DFT results

* hexagonal HCoOCl (11-20) surface (P63mc, no. 186), 6.6 Å thick film: r²SCAN+rVV10 maximum site-projected spin moment 2.590 μ_B
* NaPrTiO4 (P4/nmm), (100) surface, 3.7 Å film: r2SCAN maximum site-projected spin moment 1.873 μ_B
* V2TiO5 (Cmcm), (001) surface, 14.6 Å film: r²SCAN+D3(BJ)-ATM (remark: doubtful: the result may have an error that comes from the set-up or the analysis) maximum site-projected spin moment 1.602 μ_B
* Mg3HfTiMnN6 (C2): PBEsol+SOC maximum site-projected spin moment 2.695 μ_B, maximum magnitude of the site-projected orbital moment 0.014 μ_B
* Cr2AgS4 (C2/m), (001) surface, 5.3 Å film: LDA (remark: doubtful) maximum site-projected spin moment 0.001 μ_B
* tetragonal DyOCl: mTASK maximum site-projected spin moment 4.717 μ_B; vs experiment: ordered moment 10.1 μB (tetragonal PbFCl-type, for Dy, 3.5 K, powder neutron diffraction)
* tetragonal MnAgAl2 (110) surface (P4/mmm, no. 123), 9.8 Å thick film: LDA maximum site-projected spin moment 3.020 μ_B
* monoclinic NaCr3O8 (C2/m, no. 12): PBEsol maximum site-projected spin moment 2.144 μ_B